PBEsol gives Cd₅S₃Te₂ [I4̄m2] (-0.75% uniaxial strain along [001]) a lowest zone-center optical phonon frequency (negative if imaginary) of 27.11 cm⁻¹.
r²SCAN predicts that GaAgPtPd [I4/mmm] (+2% biaxial strain in the (001) plane, other dimensions held) (remark: without LO-TO splitting) has a highest optical phonon frequency at Γ of 208 cm⁻¹.
r²SCAN gives hexagonal LiO [P6₃/mmc] (+1.5% shear strain between [0001] and [11-20]) (remark: without LO-TO splitting) a highest optical phonon frequency at Γ of 836 cm⁻¹. In the lab, unstrained LiO (P63/mmc) shows a highest zone-centre phonon of 788 cm⁻¹ (powder, Raman).
PBEsol predicts that InZnHf₂ [P4/mmm] (remark: doubtful) has an intraband plasma frequency ω_p (E ∥ c) of 2.587 eV.
HSE06 gives Rh₃Ir [P4/mmm] a calculated energy gap of 0.00 eV.
PBEsol gives K₃LiS₂ [P4̄m2] (remark: without LO-TO splitting) a highest optical phonon frequency at Γ of 236 cm⁻¹.
r²SCAN gives Zn₃CdO₄ [R3̄m] a calculated energy gap of 0.87 eV. When Zn3CdO4 (alloy, P63mc) is measured, the band gap is 2.46 eV (film, near-band-edge luminescence).
HSE06 predicts that Zn₂AlFe₉ [P3̄m1] has a volume of 13.0 Å³ per atom.
r²SCAN predicts that GaAu₂Ti₃ [P4/mmm] has a formation energy of -0.45 eV/atom.
r²SCAN predicts that TaCu₃S₂Te₂ [Cmm2] has a CBM effective mass of 0.97 m_e.
LDA predicts that ZnGePAs [I2₁2₁2₁] (remark: doubtful: it includes the strain energy of another functional's geometry) has a formation energy of -0.16 eV/atom.
PBEsol gives SnTaBa₂O₆ [P4/mmm] an elastic constant C33 of 200.8 GPa, an elastic constant C44 of 66.12 GPa, an isotropic Poisson ratio (VRH) of 0.247, a longitudinal sound speed in the polycrystalline material of 5.527 km/s, a polycrystalline transverse sound velocity of 3.204 km/s and a θ_D from elastic constants of 435.5 K.
WC predicts that In₃AlS₆ [Cm] has a CBM effective mass of 0.30 m_e.
r²SCAN predicts that anticotunnite Li₂S (-1% biaxial strain in the (100) plane) has a lowest zone-center optical phonon frequency (negative if imaginary) of 91.23 cm⁻¹, a mean electronic dielectric constant ε_∞ of 4.108 and an orientationally averaged refractive index in the long-wavelength limit of 2.027.
PBEsol gives TlAsF₆ [R3̄] (+3% biaxial strain in the (11-20) plane) a mean electronic dielectric constant ε_∞ of 2.367 and an orientationally averaged refractive index in the long-wavelength limit of 1.538.
r²SCAN predicts that PbIn₂CaI₃Br₃ [P1] has a volume of 40.8 Å³ per atom.